Computed values

Q: What does OFR2 give for Pd3WS3Se2 (Cm) (remark: doubtful: the average over energy may be far from the value at the Fermi level itself, and can even change the other way)?
A: The density of states within about 0.2 eV of the Fermi energy is 0.439 states/eV per atom.

Q: What does r²SCAN give for cubic Co₂FeAl (Fm3̄m, no. 225) (uniaxial strain ∥ [111]: -1.5%)?
A: The density of states within about 0.2 eV of the Fermi energy is 0.265 states/eV per atom, the mean Fermi velocity ⟨v_F⟩ is 6.266 10⁵ m/s, the spin polarization ratio near the Fermi energy is 40.90 %, the largest single-site spin moment (m_max) is 2.940 μ_B, the energy difference ΔE with respect to the unstrained lattice is 3.097 meV atom⁻¹ and the uniaxial stress σ (positive in tension) is -6.081 GPa.
As measured, CoFe0.5Al0.5 (Pm-3m) has an ordered moment of 2.68 μB (film, 10 nm, for Fe, 300 K, XMCD sum rules).

Q: What does GGA-PBEsol give for orthorhombic Ti₂VMoN₂ (Imm2, no. 44) (under uniaxial strain of -3% in the [001] direction, other dimensions fixed)?
A: The density of states within about 0.2 eV of the Fermi energy is 0.738 states/eV per atom, the energy difference ΔE with respect to the unstrained lattice is 8.935 meV atom⁻¹ and the uniaxial stress σ (positive in tension) is -8.326 GPa.

Task: estimate the GGA-PBEsol result for Ti2Pt2NiCuAl2 (P-4m2) (at 10 GPa).
Answer: density of states within about 0.2 eV of the Fermi energy 0.617 states/eV per atom

Q: What does PBEsol+SOC give for MgYPd4 (F-43m)?
A: The density of states within about 0.2 eV of the Fermi energy is 0.426 states/eV per atom.

Task: estimate the optB88-vdW result for orthorhombic CdPtSn₂O₆ (Cmmm, no. 65) (under 1.5 GPa).
Answer: density of states within about 0.2 eV of the Fermi energy 0.078 states/eV per atom

Q: What does HSE give for orthorhombic Mo₂RuNi (Cmmm, no. 65)?
A: The density of states within about 0.2 eV of the Fermi energy is 0.476 states/eV per atom and the mean Fermi velocity ⟨v_F⟩ is 6.125 10⁵ m/s.

Task: estimate the TPSS result for Ca2VO4 (I4/mmm) (on the lattice of Sr2VO4).
Answer: density of states within about 0.2 eV of the Fermi energy 0.306 states/eV per atom, spin polarization ratio near the Fermi energy 88.68 % and largest single-site spin moment (m_max) 0.908 μ_B

Q: What does optB88-vdW give for orthorhombic Ag₂AsS₃ (Imm2, no. 44) ((100) biaxial strain, ε = -3%) (remark: doubtful: the average over energy may be far from the value at the Fermi level itself, and can even change the other way)?
A: The density of states within about 0.2 eV of the Fermi energy is 0.720 states/eV per atom.

Task: estimate the HISS result for tetragonal MgHfPt₄Zn₂ (P4/mmm, no. 123) (using the MgHfRh₄Zn₂ cell parameters).
Answer: density of states within about 0.2 eV of the Fermi energy 0.382 states/eV per atom

Task: estimate the WC result for orthorhombic TiZr (Pmma, no. 51).
Answer: density of states within about 0.2 eV of the Fermi energy 1.207 states/eV per atom

Q: What does r²SCAN give for Mn2PtGe (P4/mmm)?
A: The density of states within about 0.2 eV of the Fermi energy is 0.515 states/eV per atom, the mean Fermi velocity ⟨v_F⟩ is 4.989 10⁵ m/s, the spin polarization ratio near the Fermi energy is 13.19 % and the largest single-site spin moment (m_max) is 3.986 μ_B.

Q: What does HSE12s give for tetragonal TiIrRhIn (I4̄m2, no. 119)?
A: The density of states within about 0.2 eV of the Fermi energy is 0.230 states/eV per atom and the mean Fermi velocity ⟨v_F⟩ is 7.854 10⁵ m/s.

Q: What does LDA give for Nb2Pt3 (Immm)?
A: The density of states within about 0.2 eV of the Fermi energy is 0.572 states/eV per atom.

Task: estimate the LDA result for tetragonal BaMnGa₂Ge (P4/mmm, no. 123) ((100) biaxial strain, ε = +2.4%).
Answer: density of states within about 0.2 eV of the Fermi energy 0.465 states/eV per atom

Task: estimate the HSE result for Nb2VMn3 (P4/mmm).
Answer: density of states within about 0.2 eV of the Fermi energy 0.227 states/eV per atom, shear modulus (VRH average) 132.3 GPa, VRH Young's modulus 335.8 GPa, elastic stiffness coefficient c11 496.9 GPa, elastic stiffness coefficient c12 108.2 GPa and elastic stiffness coefficient c13 117.8 GPa